Computed values

crystal & measured & theory & atomic volume [Å3/atom] \\
\hline
33R-carborundum & SiC (P3m1): volume 10.35 Å³/atom (diffraction) & PBEsol & 10.3 \\